DFT results

compound, space group, system, theory, remark, result, experimental value
aluminum iron silicide (AlFe2Si), "Fm-3m, no. 225", "(110) slab, 5.9 Å film", DFT (LDA), doubtful: it includes the strain energy of another functional's geometry, surface energy 2.7 J/m2, -
CdZnS2, P3m1, "neutral O interstitial, 36-atom cell", DFT-PBEsol, -, theoretical widest gap near the Fermi level 1.376 eV; theoretical gap between filled and empty levels 1.376 eV, -
rhombohedral Sb2Se3, -, "freestanding sheet, 1 layer", DFT (LDA), -, ionization energy 5.4 eV, "Sb2Se3 (orthorhombic, Pbnm setting, Pnma): ionisation energy 5.13 eV ((100) face, XPS valence band edge and secondary electron cut-off)"
magnesium palladium phosphide (MgPd5P), "P4/mmm, no. 123", "Mg-site Cd, 1 in 4", DFT-PBEsol, -, lattice constant a 3.895 Å; lattice constant c 6.873 Å; mean distance from the doped site to its 12 nearest neighbours 2.812 Å; change in volume per atom 0.657 %, -
Al3GaP3As, Amm2, -, DFT-PBE, doubtful: it includes the strain energy of another functional's geometry, energy of mixing from Ga4P3As and Al4P3As in the Amm2 structure -2.393 meV/atom, -
Cu3SbSe4, I-42m, "S substituting for Se, 1 in 16", PBE+D3(BJ), -, density of states within about 0.4 eV of the Fermi level 0.452 states/eV per atom, -
intermetallic RuFe, -, "thin film exposing the (110) face, about 8 Å thick", DFT (LDA), -, net moment 1.3 μB/atom, -
alpha-SnO, -, -, rev-vdW-DF2, -, density of states within about 0.4 eV of the Fermi level 0.041 states/eV per atom, -
NbSSe, R3m, "sheet, 3 layers", DFT (LDA), doubtful, work function 6.1 eV, -
L12 Fe3Ge, -, "(111) slab, 10.5 Å film", DFT-PBE, -, density of states within about 0.2 eV of the Fermi level 0.605 states/eV per atom; spin polarisation near the Fermi level -45.91 %; largest spin moment on one atom 2.335 μB, -
InAlN2, P3m1, "(11-20) surface, 6.7 Å film", DFT (LDA), -, electron affinity 4.5 eV, -
CSi7, "P3m1, no. 156", "(11-20) slab, 7.3 Å film", DFT-PBEsol, -, mean distance to the nearest neighbour 2.148 Å; distance between the film's outermost nuclei 6.423 Å; shortest distance between two atoms 1.802 Å, -
D022 TaPd3, "I4/mmm, no. 139", "(100) slab, 5.9 Å film", DFT-PBE, -, surface energy 2.1 J/m2, -
lead cadmium telluride (PbCdTe2), "R-3m, no. 166", -, DFT-PBEsol, -, volume 30 Å³/atom, -
scandium vanadium silicide (ScVSi4), "F222, no. 22", "(110) slab, 6.2 Å film", DFT-PBEsol, -, surface energy 2.0 J/m2, -
Si2CGe, "P3m1, no. 156", "(11-20) slab, 6.9 Å film", DFT-PBE, -, surface energy 0.3 J/m2, -